Computed values

| compound | space group | experiment | theory | remark | result |
|---|---|---|---|---|---|
| tetragonal ZrV₂Ga₄ | I4/mmm | - | r²SCAN+rVV10 | - | largest atomic moment 1.38 μB; magnetisation 0.00 T; size of the spin polarisation at Fermi level 0.00 %; lead of parallel spins over the best other order -98 meV per magnetic atom |
| monoclinic Ba₂VO₄ | P2₁/c | - | HSE06 | the magnetic order is undecided | largest atomic moment 0.69 μB; magnetisation 0.10 T; lead of parallel spins over the best other order 0.0 meV per magnetic atom |
| triclinic Li₃MnNb₄O₁₂ | P1 | - | r2SCAN | - | largest atomic moment 4.03 μB; magnetisation 0.22 T; size of the spin polarisation at Fermi level 68 %; lead of parallel spins over the best other order 5 meV per magnetic atom |
| cubic ZnMnFe₄O₈ | F-43m | Mn0.5Zn0.5Fe2O4 (alloy, Fd-3m): saturation magnetisation = 0.25 T (ceramic) | HSE06 | - | largest atomic moment 4.04 μB; magnetisation 1.15 T; lead of parallel spins over the best other order -107 meV per magnetic atom |
| perovskite Mn₂CrSbO₆ | - | ordered moment = 4.8 μB (for Mn, 2 K, neutron powder diffraction) | r²SCAN+U+rVV10 | - | largest atomic moment 4.20 μB; magnetisation 0.00 T; lead of parallel spins over the best other order -22 meV per magnetic atom |
| triclinic Ag₈Hg₃Sn₄NbSe₁₆ | P1 | - | r²SCAN+rVV10 | the magnetic order is undecided | largest atomic moment 0.43 μB; magnetisation 0.01 T; lead of parallel spins over the best other order 1 meV per magnetic atom |
| monoclinic Co₇SnB₁₆O₃₂ | C2 | - | r²SCAN+U | - | largest atomic moment 2.64 μB; magnetisation 0.08 T; lead of parallel spins over the best other order -4 meV per magnetic atom |
| rhombohedral Mo₃₁O₄₅(TeO₃) | R3 | - | r²SCAN+U | the magnetic order is undecided | largest atomic moment 1.77 μB; magnetisation 0.05 T; lead of parallel spins over the best other order -190 meV per magnetic atom |